NaCrTe2 [#164] by LDA => magnetization M 0.75 μB per atom [measured: saturation moment per atom = 0.65 μB (single crystal, in a saturating field, 2 K, SQUID magnetometry)]